Computed values

Task: estimate the PET-OMAD-S (machine-learned potential) result for Ca2SbI (R-3m).
Answer: G_H 15.63 GPa, modulus of elasticity (Hill average) 39.24 GPa, elastic stiffness constant C11 54.23 GPa, elastic stiffness constant C12 18.79 GPa, elastic stiffness constant C13 14.96 GPa and elastic stiffness constant C33 38.55 GPa

Task: estimate the r²SCAN result for magnesium sulfate (#63) (remark: without LO-TO splitting).
Answer: highest-frequency Γ mode without LO–TO splitting 1229 1/cm
In the lab, MgSO4 (Pnma) shows a highest zone-centre phonon of 1256 cm⁻¹ (powder, Raman spectroscopy).